DFT results

## trigonal Sn$_{2}$S$_{3}$Te (P3m1)
DFT (r2SCAN) results
remark: doubtful: it includes the strain energy of another functional's geometry
formation energy per atom: -0.34 eV/atom

## wurtzite HgS (P63mc), started as wurtzite
Stillinger-Weber (force field) results
Hill shear modulus: 24.23 GPa
E$_{VRH}$: 65.04 GPa
elastic tensor component C$_{11}$: 102.7 GPa
elastic tensor component C$_{12}$: 54.01 GPa
elastic tensor component C$_{13}$: 49.01 GPa
elastic tensor component C$_{33}$: 107.7 GPa

## orthorhombic Ca$_{2}$InSb (Amm2)
DFT (LDA) results
formation energy per atom: -0.78 eV/atom

## InS (R3m), at 1.5 GPa
optB86b-vdW results
V/N: 25.3 Å³/atom
experimental value: InS (Pnnm) at ambient pressure: volume = 23.29 Å³/atom (diffraction)

## Dion–Jacobson RbLaTa$_{2}$O$_{7}$
SevenNet-l3i5 (machine-learned potential) results
V/N: 15.8 Å³/atom

## orthorhombic BaH$_{2}$
CHGNet 0.3.0+D3(BJ) (machine-learned potential) results
V/N: 17.8 Å³/atom
experimental value: volume = 18.54 Å³/atom (diffraction)

## monoclinic GeC$_{3}$O$_{8}$ (C2), +3% biaxial strain in the (001) plane
optB88-vdW results
electron effective mass: 0.88 m_0

## rhombohedral In$_{4}$AsSb$_{3}$ (R3m)
PET-OMat-S (machine-learned potential) results
formation energy per atom: -0.13 eV/atom